Yb4Ge3O9F6 (Cmcm): theory against experiment

### Volume
| source | value | notes |
|---|---|---|
| r2SCAN | 12.55 Å³/atom | calculated |
| lab | 12.70 Å³/atom | diffraction |